Simulation summary

VRb2O3 (P21/m, #11) was studied in r2SCAN+U, where its average volume per atom equals 17.7 A^3/atom.
InPtZrLi (F-43m, #216) was studied in DFT-PBE, where its average volume per atom equals 17.5 A^3/atom.
Within DFT-PBE, Nb2Ba3S8 (R-3m, #166) is found to have an average volume per atom of 28.6 A^3/atom.
Within DFT-r2SCAN, MnSrSb2 (Pnma, #62) is found to have an average volume per atom of 28.6 A^3/atom.
Within DFT-r2SCAN, CaRe2O8 (I-4) is found to have an average volume per atom of 14.8 A^3/atom.
ordered CoI0.5Br2.5 (P41212, #92) was studied in r2SCAN+rVV10, where its average volume per atom equals 31.9 A^3/atom.
MnAs8Te (P21/m, #11) was studied in DFT-r2SCAN, where its average volume per atom equals 25.6 A^3/atom.
Within DFT-r2SCAN, ThSnF6 (P3) is found to have an average volume per atom of 17.1 A^3/atom.
Within DFT-PBE, Al7Ni3Li2 (P-3m1, #164) is found to have an average volume per atom of 13.1 A^3/atom.
Within r2SCAN+rVV10, PbAg2SiS4 (I-42m, #121) is found to have an average volume per atom of 21.4 A^3/atom.
SnTl6I10 (P-31c, #163) was studied in DFT-r2SCAN, where its average volume per atom equals 39.5 A^3/atom.
YNaRb4O4 (I222, #23) was studied in DFT-r2SCAN, where its average volume per atom equals 21.8 A^3/atom.
Sr4Ti2Sb2O11 (I4/m) was studied in DFT-r2SCAN, where its average volume per atom equals 13.5 A^3/atom.
α-BiB3O6 (C2) was studied in DFT-HSE06, where its average volume per atom equals 11.8 A^3/atom. Experimentally, BiB3O6 (C2) has a volume of 11.13 Å³/atom (diffraction).
CoLiSe (P4/nmm, #129) was studied in r2SCAN+rVV10, where its average volume per atom equals 14.8 A^3/atom.
Within DFT-r2SCAN, Li6RbSe3 (P-3m1, #164) is found to have an average volume per atom of 23.6 A^3/atom.
Within DFT-r2SCAN, Cs2MgI3Br (Immm) is found to have an average volume per atom of 43.7 A^3/atom.
Within r2SCAN+D4, α-LiIO3 is found to have an average volume per atom of 13.1 A^3/atom. Experimentally, it has a volume of 13.44 Å³/atom (diffraction).
NaLiSn2S5 (C2221) was studied in DFT-r2SCAN, where its average volume per atom equals 26.0 A^3/atom.
NbPbSe2 (P-6m2, #187) was studied in DFT-r2SCAN, where its average volume per atom equals 24.6 A^3/atom.
Within DFT-r2SCAN, InNi3N (Pm-3m, #221) is found to have an average volume per atom of 11.3 A^3/atom.
CoFeN2 (I-42d) was studied in DFT-r2SCAN, where its average volume per atom equals 10.3 A^3/atom.
Pd4RbS2 (Cmmm, #65) was studied in r2SCAN+rVV10, where its average volume per atom equals 19.3 A^3/atom.
Within DFT-r2SCAN, ordered InSb0.25As0.75 (Pmm2, #25) is found to have an average volume per atom of 30.1 A^3/atom.